First-principles data

compound & space group & measured & method & result \\
\hline
olivine lithium nickel phosphate & - & - & r²SCAN+rVV10 & cohesive energy 5.28 eV per atom \\
Ba$_3$Ta$_2$Se$_9$ & P2$_1$/c & volume = 28.37 Å³/atom (273 K, diffraction) & HSEsol & volume 27.9 Å³/atom \\
AlB2-type TiB2 & P6/mmm & shear modulus = 259 GPa (hexagonal, average shear modulus), Young's modulus = 570 GPa (ceramic, hot-pressed), Poisson's ratio = 0.11 (ceramic, hot pressed), C11 = 654.4 GPa (single crystal, 300 K), C12 = 48.98 GPa (single crystal, 300 K), C13 = 95.25 GPa (single crystal, 300 K) & RPBE & isotropic shear modulus 246 GPa; isotropic Young's modulus 551 GPa; isotropic Poisson's ratio 0.121; elastic constant C11 626 GPa; elastic constant C12 65.2 GPa; elastic constant C13 98.2 GPa \\
Ba$_2$BiInS$_5$ & Cmc2$_1$ & - & r²SCAN & cohesive energy 4.11 eV per atom \\
Re$_2$Al & I4/mmm & - & rev-vdW-DF2 & formation energy -0.24 eV/atom \\
LiAlO2 & P41212 & - & r²SCAN+rVV10 & computed least direct gap 5.47 eV \\
NaAsSe2 & Pbca & volume = 26.13 Å³/atom (diffraction) & GGA-PBE & volume 28.0 Å³/atom \\
Hf5Sn3 & P63/mcm & a = 8.39 Å (Mn5Si3 type) & GGA-PBE & lattice constant a 8.445 Å; lattice constant c 5.727 Å \\